Computed values

When Au substituting for P in Mg2PN3 (Cmc21) (16.7% Au) is calculated with PBEsol, the theoretical max. energy gap near E_F is 2.368 eV and the theoretical E_LUMO − E_HOMO is 0.000 eV. Experimentally, undoped Mg2PN3 (Cmc21) has a band gap of 5.3 eV (powder, N K-edge X-ray emission and absorption spectroscopy).

We ran PBEsol+SOC on a Zn-for-Mg substitution (site 2 of 2) in beta-MgMoO4 (1 out of 4) and found that its theoretical max. energy gap near E_F is 3.538 eV and its theoretical E_LUMO − E_HOMO is 3.538 eV. As measured, undoped MgMoO4 (C2/m) has a band gap of 4.97 eV (single crystal, optical absorption edge).

When a Ti-for-La substitution in monoclinic LaCO (C2/m) (1 out of 8) is calculated with B3LYP, the theoretical max. energy gap near E_F is 3.206 eV, the net μ_spin per cell is 1 Bohr magnetons and the largest on-site spin moment is 0.062 Bohr magnetons.

When a Fe-for-Hg substitution in cinnabar-type HgTe (1 out of 12) is calculated with B1WC, the theoretical max. energy gap near E_F is 1.203 eV, the theoretical E_LUMO − E_HOMO is 1.203 eV, the net μ_spin per cell is 4 Bohr magnetons and the largest on-site spin moment is 3.460 Bohr magnetons. In the lab, undoped HgTe (phase not stated) shows a band gap of 0.0 eV (zero-gap material).

When a Zn-for-In substitution in monoclinic LiInP2O7 (P21) (1 out of 4) is calculated with HSE06, the theoretical max. energy gap near E_F is 5.606 eV, the theoretical E_LUMO − E_HOMO is 0.236 eV, the net μ_spin per cell is 1 Bohr magnetons and the largest on-site spin moment is 0.272 Bohr magnetons.

We ran PBE0 on SnSi7Ge8 (P3m1) and found that its theoretical max. energy gap near E_F is 1.412 eV and its theoretical E_LUMO − E_HOMO is 1.412 eV.

When a W-for-Ag substitution in chalcopyrite AgGaTe2 (1 out of 8) is calculated with HLE16, the theoretical max. energy gap near E_F is 0.423 eV and the theoretical E_LUMO − E_HOMO is 0.000 eV. In experiments on undoped AgGaTe2 (chalcopyrite, I-42d), the band gap is 1.32 eV (300 K).

We ran HISS+SOC on monoclinic BaLaNiBiO6 (Cm) and found that its theoretical max. energy gap near E_F is 0.457 eV and its theoretical E_LUMO − E_HOMO is 0.457 eV.

We ran BLYP on a neutral Si-on-Hf antisite in hafnon (HfSiO4) (supercell of 36 atoms) and found that its theoretical max. energy gap near E_F is 3.467 eV and its theoretical E_LUMO − E_HOMO is 3.467 eV. Measurements on undoped HfSiO4 (amorphous) find a band gap of 6.0 eV.

We ran TASK on orthorhombic AlPS2Se2 (P222) and found that its theoretical max. energy gap near E_F is 2.522 eV and its theoretical E_LUMO − E_HOMO is 2.522 eV.

When orthorhombic Hg3SSeTe (Imm2) is calculated with r2SCAN0, the theoretical max. energy gap near E_F is 0.636 eV and the theoretical E_LUMO − E_HOMO is 0.636 eV.

We ran AM05 on a P-for-N substitution (next to 2 Al and 2 Sc) in tetragonal Sc5Al3N8 (P-4) (1 out of 16) and found that its theoretical max. energy gap near E_F is 2.011 eV and its theoretical E_LUMO − E_HOMO is 2.011 eV.

When orthorhombic AgBi3O4Br2 (Amm2) is calculated with DD-r2SCANH, the theoretical max. energy gap near E_F is 3.529 eV and the theoretical E_LUMO − E_HOMO is 3.529 eV.

We ran PBEsol on α-SrTa2O6 and found that its theoretical max. energy gap near E_F is 3.356 eV and its theoretical E_LUMO − E_HOMO is 3.356 eV. In the lab, it shows a band gap of 4.4 eV (orthorhombic).

When RbBaBr3 (Pmmn) is calculated with PBEsol, the theoretical max. energy gap near E_F is 4.125 eV and the theoretical E_LUMO − E_HOMO is 4.125 eV.

We ran HSE06 on an As-for-N substitution in cubic RbVN2 (Fd-3m) (1 out of 16) and found that its theoretical max. energy gap near E_F is 0.818 eV and its theoretical E_LUMO − E_HOMO is 0.818 eV.

When a neutral Se-site vacancy (site 1 of 3) in orthorhombic Ag2SnSe3 (Fdd2) (supercell of 24 atoms) is calculated with vdW-DF3-opt2, the theoretical max. energy gap near E_F is 0.322 eV and the theoretical E_LUMO − E_HOMO is 0.000 eV. In the lab, undoped Ag2SnSe3 (phase not stated) shows a band gap of 0.81 eV (293 K, photoelectric gap, photoconductivity).

We ran DSH on a neutral H interstitial in K3CoN6O12 (Fm-3) (44-atom cell) (remark: doubtful) and found that its theoretical max. energy gap near E_F is 5.237 eV.

When a N-for-S substitution in orthorhombic Cd4SSe2Te (Amm2) (1 out of 4) is calculated with r2SCAN+rVV10, the theoretical max. energy gap near E_F is 0.464 eV and the theoretical E_LUMO − E_HOMO is 0.000 eV.

When monoclinic SiO2 (C2/m) is calculated with GW (G0W0@r2SCAN), the theoretical max. energy gap near E_F is 8.986 eV and the theoretical E_LUMO − E_HOMO is 8.986 eV. As measured, SiO2 (phase not stated) has a band gap of 9.0 eV (300 K).

When a Si-for-Te substitution in cubic CdTe (1 out of 16) is calculated with DD-r2SCANH (remark: doubtful: the k-mesh, or the interpolation on it, may be too coarse), the theoretical max. energy gap near E_F is 0.886 eV, the net μ_spin per cell is 2 Bohr magnetons and the largest on-site spin moment is 0.275 Bohr magnetons. When undoped CdTe (zinc blende, F-43m) is measured, the band gap is 1.5 eV.

We ran WC on orthorhombic CsRbS2 (Imm2) and found that its theoretical max. energy gap near E_F is 1.766 eV and its theoretical E_LUMO − E_HOMO is 1.766 eV.

We ran r2SCAN-L on a Ti-for-Sc substitution in tetragonal Ba2ScAgO4 (P4/mmm) (1 out of 4) and found that its theoretical max. energy gap near E_F is 2.263 eV and its theoretical E_LUMO − E_HOMO is 0.000 eV.

We ran DD-RSH-CAM on rhombohedral ZnIn2TiO6 (R3) and found that its theoretical max. energy gap near E_F is 5.169 eV and its theoretical E_LUMO − E_HOMO is 5.169 eV.

We ran HSE06 on an Al-for-Ge substitution in orthorhombic Ca2GeO4 (Fddd) (1 out of 6) and found that its theoretical max. energy gap near E_F is 4.418 eV, its theoretical E_LUMO − E_HOMO is 0.640 eV, its net μ_spin per cell is 1 Bohr magnetons and its largest on-site spin moment is 0.210 Bohr magnetons.

We ran HSE06 on a Ge-for-Sn substitution (site 1 of 2) in tetragonal Sn3Si5 (I-42m) (1 out of 15) and found that its theoretical max. energy gap near E_F is 1.052 eV and its theoretical E_LUMO − E_HOMO is 1.052 eV.

When an In-for-Se substitution in monoclinic CaSeO3 (P21/c) (1 out of 8) is calculated with HISS (remark: doubtful), the theoretical max. energy gap near E_F is 3.076 eV.

When an I-for-Se substitution (site 2 of 3) in hexagonal La3AgSnSe7 (P63) (1 out of 14) is calculated with HSE06 (remark: doubtful: the run may have ended in a false, metastable or unconverged electronic or spin state), the theoretical max. energy gap near E_F is 1.234 eV, the theoretical E_LUMO − E_HOMO is 0.000 eV, the net μ_spin per cell is 0.000 Bohr magnetons and the largest on-site spin moment is 0.000 Bohr magnetons.

When a neutral In-on-Sb antisite in monoclinic In3AlAs3Sb (Pm) (supercell of 32 atoms) is calculated with HISS (remark: doubtful), the theoretical max. energy gap near E_F is 0.620 eV and the theoretical E_LUMO − E_HOMO is 0.620 eV.

We ran PBEsol on a La-for-Y substitution in a sheet of YI3 (1 out of 8) and found that its theoretical max. energy gap near E_F is 2.930 eV and its theoretical E_LUMO − E_HOMO is 2.930 eV.

When a neutral Zn vacancy (site 1 of 3) in Mg2Zn3S4Se (Imm2) (30-atom cell) is calculated with SOGGA11 (remark: doubtful: the moment doesn't fit the electron count, so bands are partly filled on this k-mesh), the theoretical max. energy gap near E_F is 2.515 eV and the theoretical E_LUMO − E_HOMO is 0.000 eV.

When Hf4ZrS2Se8 (P3m1) is calculated with PBEsol, the theoretical max. energy gap near E_F is 0.248 eV and the theoretical E_LUMO − E_HOMO is 0.248 eV.